Computed values

- rutile TiO2 [P42/mnm], -0.75% biaxial strain in the (001) plane: DFT (PBEsol) directionally averaged hole effective mass (harmonic mean) 2.310 mₑ, elastic strain energy 1.357 meV/atom, avg. in-plane stress (+ = tension) -2.830 GPa [lab value: unstrained TiO2 (anatase, I41/amd): hole mass 0.8 m_e]
- orthorhombic RbKSe3 [Cmc2_1]: DFT (PBEsol) (remark: without LO-TO splitting) maximum zone-center phonon frequency (no LO-TO splitting) 239 cm-1
- CoPdGeSi [P4mm]: PET-OMat-S (machine-learned potential) lowest optical phonon frequency at Γ (imaginary shown as negative) 130.9 cm-1
- tetragonal NbWVSi6 [I4mm]: DFT (PBEsol) density of states within about 0.2 eV of the Fermi energy 0.289 states/eV per atom
- Li4ClI3 [Cm], at 0.5 GPa: HSE06+D3(BJ) calculated bandgap energy 5.29 eV
- orthorhombic Ag2NiGeO4 [Pmm2], -2% (001) biaxial strain: vdW-DF2 magnetization M 0.12 μB per atom
- Tl2Cu2SnS4 [Ibam]: DFT (PBEsol) calculated bandgap energy 0.00 eV [lab value: band gap 1.4 eV (powder)]
- trigonal ordered Cd0.5Zn0.5Te [P3m1], +1% (0001) biaxial strain: r2SCAN meta-GGA conduction-band effective mass 0.11 mₑ
- orthorhombic FeCoPdNi [Pmmm], under uniaxial strain of +1.5% in the [010] direction: SevenNet-l3i5 (machine-learned potential) elastic strain energy 0.953 meV/atom, uniaxial tensile stress (negative in compression) 1.665 GPa
- cubic LiPd2Sb [Fm-3m]: PET-OMat-S (machine-learned potential) shear modulus (VRH average) 26.61 GPa, isotropic Young's modulus in the Voigt–Reuss–Hill (VRH) scheme 73.36 GPa, elastic stiffness constant C11 113.0 GPa, elastic stiffness constant C12 94.17 GPa, elastic stiffness constant C44 51.55 GPa, Hill-averaged Poisson ratio 0.378
- rhombohedral TaTiCSi [R3m]: PET-OMAD-S (machine-learned potential) bulk modulus K 180 GPa
- hexagonal FeSe (iron selenide) [P6_3/mmc]: rev-vdW-DF2 volume per atom 15.2 A^3/atom [lab value: volume 17.06 Å³/atom (diffraction)]